tetragonal ordered W0.5Mo0.5O3 in P4mm; PET-OMAD-S (machine-learned potential) (remark: without LO-TO splitting); highest zone-center phonon 997 cm-1
orthorhombic HfSi2O6 in C222; PET-MAD-S 1.6+D3(BJ) (machine-learned potential) (remark: without LO-TO splitting); highest zone-center phonon 1143 cm-1
Zn4SnSiO8 in F-43m; DFT-PBE (remark: without LO-TO splitting); highest zone-center phonon 722 cm-1
zinc-blende GaSb in F-43m, -0.8% uniaxial strain along [001]; DFT-PBE (remark: without LO-TO splitting); highest zone-center phonon 216 cm-1 [measured: unstrained GaSb (zinc blende, F-43m): highest zone-centre phonon = 225.6 cm⁻¹ (Raman scattering)]
Cs2CuInI6 in Fm-3m; PET-MAD-S 1.6 (machine-learned potential) (remark: without LO-TO splitting); highest zone-center phonon 126 cm-1
orthorhombic NaLaZr2O6 in Amm2; SevenNet-0 (machine-learned potential) (remark: without LO-TO splitting); highest zone-center phonon 743 cm-1
6H-ZnS in P63mc, -1.5% uniaxial strain along [0001]; DFT-PBE (remark: without LO-TO splitting); highest zone-center phonon 330 cm-1 [measured: unstrained ZnS (F-43m): highest zone-centre phonon = 277 cm⁻¹ (Raman scattering at room temperature)]
cubic anhydrous calcium sulfate (CaSO4) in F-43m, +0.5% uniaxial strain parallel to [001]; MACE-MPA-0+D3(BJ) (machine-learned potential) (remark: without LO-TO splitting); highest zone-center phonon 1064 cm-1 [measured: unstrained CaSO4 (Cmcm): highest zone-centre phonon = 1160 cm⁻¹ (Raman)]
GeBi2Te4 in R-3m; GFN1-xTB (tight binding) (remark: without LO-TO splitting); highest zone-center phonon 182 cm-1 [measured: highest zone-centre phonon = 159.8 cm⁻¹ (single crystal, 4 K, Raman scattering)]
Pb2NbZrO6 in P4/mmm; SevenNet-l3i5 (machine-learned potential) (remark: without LO-TO splitting); highest zone-center phonon 619 cm-1
hexagonal ordered InGa0.5Al0.5O3 in P-6m2; SevenNet-l3i5 (machine-learned potential) (remark: without LO-TO splitting); highest zone-center phonon 678 cm-1
tetragonal BaCoSnS4 in I-4; SevenNet-0 (machine-learned potential) (remark: without LO-TO splitting); highest zone-center phonon 333 cm-1
CuPt-ordered InP0.5As0.5 in R3m, +1.5% (0001) biaxial strain; DFT-PBE (remark: without LO-TO splitting); highest zone-center phonon 287 cm-1
cubic MgTiAgTl in F-43m; DFT-PBEsol (remark: without LO-TO splitting); highest zone-center phonon 252 cm-1
monoclinic ordered PdNiSi0.5Ge1.5 in Pm; PET-OMat-S (machine-learned potential) (remark: without LO-TO splitting); highest zone-center phonon 375 cm-1
hexagonal trisodium antimonide in P63/mmc, -0.75% (0001) biaxial strain; PET-OMAD-S (machine-learned potential) (remark: without LO-TO splitting); highest zone-center phonon 198 cm-1